Calculated properties

Calculations on TiWS4 [P2_1/m] with r²SCAN+rVV10 yield a net moment of 0.00 μB per atom.

With r²SCAN+U, we obtain for Ti3SiO8 [P2_1/m] a net moment of 0.00 μB per atom.

With r²SCAN, we obtain for Ca3SnO4 [P2_1/m] a net moment of 0.00 μB per atom.

With r²SCAN, we obtain for SrW5Ge3 [C2/c] a net moment of 0.00 μB per atom.

Calculations on TiSnO2 [R-3m] with r²SCAN+U+rVV10 (remark: the magnetic order is undecided) yield a net moment of 0.00 μB per atom.

With r²SCAN+U, we obtain for diiron trioxide [Pna2_1] a net moment of 0.00 μB per atom. Experiment gives Fe2O3 (Pna21) a saturation moment per atom of 0.09378 μB (nanostructure, 5 K, SQUID magnetometry).

With r²SCAN, we obtain for ScZrMn3Co [Cm] (remark: the magnetic order is undecided) a net moment of 0.40 μB per atom.

Calculations on CsK3CdAsP [R3m] with r²SCAN yield a net moment of 0.00 μB per atom.

With HSE06, we obtain for MnPdCl6 [R-3] a net moment of 0.00 μB per atom.

Calculations on HfSnWSe6 [P2] with r²SCAN+rVV10 yield a net moment of 0.00 μB per atom.

With r²SCAN+rVV10, we obtain for ZnFeAuSe3 [Pmn2_1] (remark: the magnetic order is undecided) a net moment of 0.00 μB per atom.

Calculations on Fe5AgSe2 [P4mm] with r²SCAN+rVV10 (remark: the magnetic order is undecided) yield a net moment of 0.98 μB per atom.

With r²SCAN, we obtain for LuMnB2 [Pnma] a net moment of 0.00 μB per atom.

Calculations on Li2HgS2 [I4/mmm] with r²SCANh yield a net moment of 0.00 μB per atom.

With r²SCAN, we obtain for Ti2Cu3Al [P6_3/mmc] a net moment of 0.52 μB per atom.

Calculations on ErZrSbO5 [P4mm] with r²SCAN+rVV10 (remark: 4f moments left out) yield a net moment of 0.00 μB per atom.